Simulation summary

We ran AM05 on Hf1 Ni1 Si2 (Pmn21, orthorhombic) and found that its N(E) within ~0.2 eV of EF is 0.276 states/eV per atom.

When 2H-carborundum (P63mc, hexagonal) (biaxially strained by +1.5% in the (0001) plane) is calculated with LDA (remark: without LO-TO splitting), the maximum zone-center phonon frequency (no LO-TO splitting) is 838 cm-1. Experiment gives unstrained SiC (3-layer polytype, F-43m) a highest zone-centre phonon of 795 cm⁻¹ (Raman).

We ran r²SCAN on Ca3 Pb1 (Pm-3m, cubic) (-1.6% uniaxial strain parallel to [001]) and found that its average volume per atom is 32 A^3/atom.

When ordered In0.5Al0.5 (R-3m, rhombohedral) is calculated with PBE, the average volume per atom is 22 A^3/atom.

When HfWO4 (P4/mmm) is calculated with PBE, the N(E) within ~0.2 eV of EF is 0.781 states/eV per atom, the polycrystalline shear modulus in the Voigt-Reuss-Hill approximation is 110.8 GPa, the Young's modulus (Voigt–Reuss–Hill average) is 293.0 GPa, the Poisson's ratio νH in the Hill approximation is 0.322, the longitudinal sound velocity vl (polycrystalline) is 6.119 km s⁻¹ and the transverse sound velocity vt of the polycrystalline aggregate is 3.137 km s⁻¹.

We ran PBE on Co1 Ni1 O4 Pd2 (C2/m, monoclinic) and found that its unit-cell parameter a is 12.06 Å, its unit cell dimension b is 2.873 Å, its cell length c is 5.022 Å, its density ρ is 7.608 g/cm³, its nearest-neighbor distance averaged over all atoms is 1.941 Å and its β angle of the conventional unit cell is 98.15 deg.

When Hf1 S1 Se1 (P3m1, trigonal) (biaxially strained by +1% in the (0001) plane) is calculated with LDA, the calculated band-gap energy is 0.5 eV.

When zinc-blende ZnSe is calculated with r²SCAN, the density ρ is 5.274 g/cm³, the nearest-neighbor distance averaged over all atoms is 2.453 Å, the unit-cell parameter a is 5.665 Å and the Se-site bond length averaged over the 4 nearest neighbours is 2.453 Å. As measured, it has a density of 5.27 g/cm³ (300 K) and a = 5.667 Å (zinc blende, 300 K).

We ran LDA on Fe1 Mn1 O6 Y2 (Fm-3m, cubic) (at the lattice parameters of La2MnFeO6) and found that its N(E) within ~0.2 eV of EF is 0.266 states/eV per atom, its near-EF spin polarization is -98.04 % and its maximum spin magnetic moment on a single atom is 3.529 μB.

When hafnium(III) nitride (P-6m2, hexagonal) is calculated with PET-OMAD-S (machine-learned potential), the total energy with respect to the P63/mmc structure is 314.9 meV/atom.

We ran HSE06@PBE on silicon(IV) oxide (P6322, hexagonal) (biaxially strained by +1.2% in the (0001) plane) and found that its calculated minimum direct band gap is 7.236 eV. When unstrained SiO2 (P42/mnm) is measured, the optical gap is 8.75 eV (single crystal, 290 K, optical absorption threshold).

When BaPbSn2O6 (P4/mmm) is calculated with PBE, the average volume per atom is 14 A^3/atom.

We ran PBEsol on double perovskite Ba2CaOsO6 (biaxially strained by +0.75% in the (111) plane) and found that its unit-cell parameter a is 8.368 Å, its density ρ is 6.813 g/cm³, its nearest-neighbor distance averaged over all atoms is 2.161 Å and its lattice strain perpendicular to the (111) planes is -0.656 %. Experimentally, unstrained Ba2CaOsO6 (Fm-3m) has a = 8.359 Å (diffraction).

We ran LDA on S1 Se1 Te1 Zn3 (P3m1, trigonal) and found that its hole eff. mass (directional harmonic avg.) is 0.215 m_0.

When Fe1 H1 I1 (P63/mmc, hexagonal) is calculated with PBEsol (remark: not the ground state), the net magnetic moment μ is 0.9 μ_B/atom.

When HfSnGe2O8 (I-4) (-0.8% uniaxial strain along [001]) is calculated with HSE06@PBE, the calculated band-gap energy is 4.3 eV.

We ran PBE on Co1 Cu2 Ni1 (Pmm2, orthorhombic) (+2% uniaxial strain parallel to [100]) and found that its average volume per atom is 11 A^3/atom.

We ran PBE on Ca1 Mo1 O6 Sr2 (Fm-3m, cubic) and found that its Poisson's ratio νH in the Hill approximation is 0.374, its longitudinal sound velocity vl (polycrystalline) is 5.790 km s⁻¹, its transverse sound velocity vt of the polycrystalline aggregate is 2.596 km s⁻¹ and its Debye temperature derived from elastic moduli is 358.7 K.

We ran LDA on Hg5Se4Te (I-4m2) and found that its bulk modulus B is 55 GPa.

We ran r²SCAN on Fe7Co (Im-3m) (+1% biaxial strain in the (001) plane) and found that its N(E) within ~0.2 eV of EF is 0.651 states/eV per atom, its near-EF spin polarization is -61.76 %, its maximum spin magnetic moment on a single atom is 2.739 μB, its E_strained − E_unstrained is 0.915 meV/atom and its half-trace of the in-plane stress tensor (compression negative) is 1.566 GPa.

When Ag2 Au1 In3 (Amm2, orthorhombic) (+1% uniaxial strain parallel to [100]) is calculated with SevenNet-0 (machine-learned potential), the average volume per atom is 21 A^3/atom.

We ran PET-OMAD-S (machine-learned potential) on Mo1 N2 V1 (R-3m, rhombohedral) (remark: without LO-TO splitting) and found that its maximum zone-center phonon frequency (no LO-TO splitting) is 608 cm-1.

We ran PET-OMAD-S (machine-learned potential) on ordered HgS0.5Se0.5 (Cm, monoclinic) and found that its average volume per atom is 27 A^3/atom.

We ran PBE on beta-Pd3Mg (Pm-3m, cubic) and found that its calculated band-gap energy is 0.0 eV.

We ran PBE on ordered Sn0.1Ge0.7Si0.2 (R3m, rhombohedral) (biaxially strained by +0.75% in the (0001) plane) and found that its average volume per atom is 25 A^3/atom.

When ordered AlP0.5As0.5 (R3m, rhombohedral) is calculated with r²SCAN, the electron effective mass m* is 0.32 m_0.

We ran LDA on a sheet of VSeTe (+3% uniaxial strain in its plane, at right angles to a shortest lattice vector) and found that its N(E) within ~0.2 eV of EF is 0.866 states/eV per atom, its near-EF spin polarization is -6.84 % and its maximum spin magnetic moment on a single atom is 0.492 μB.

When O9 Pb2 Sr1 Ti3 (Cmmm, orthorhombic) (under 4 GPa pressure) is calculated with PW91, the calculated minimum direct band gap is 1.878 eV.

We ran PBE on ZrTiGe2 (R-3m) and found that its unit-cell parameter a is 3.815 Å, its cell length c is 18.10 Å, its density ρ is 6.208 g/cm³, its nearest-neighbor distance averaged over all atoms is 2.641 Å, its minimum distance from Ti to its nearest neighbors is 2.610 Å and its distance from titanium to the furthest atom in its first coordination sphere is 2.610 Å.

When a 2D sheet of manganous bromide (biaxially strained in plane by +1%) is calculated with r²SCAN, the ionisation energy is 6.6 eV.

We ran WC on O6 Pb2 Ta1 Zr1 (P4/mmm, tetragonal) (biaxially strained by -2.25% in the (001) plane) and found that its N(E) within ~0.2 eV of EF is 0.413 states/eV per atom, its E_strained − E_unstrained is 18.11 meV/atom and its half-trace of the in-plane stress tensor (compression negative) is -9.739 GPa.

We ran RPBE on a 2D sheet of I1 In1 Te1 and found that its conduction band minimum below the vacuum level is 4.1 eV.